DFT results

With LDA, we obtain for Al6AsN5 [P31m] a calculated min. direct gap of 2.875 eV.
With mBEEF, we obtain for barium metastannate [R-3] (pressure: 20 GPa) a calculated min. direct gap of 4.400 eV. In the lab, BaSnO3 (cubic perovskite, Pm-3m) at ambient pressure shows a smallest direct gap of 3.1 eV (single crystal, optical transmission).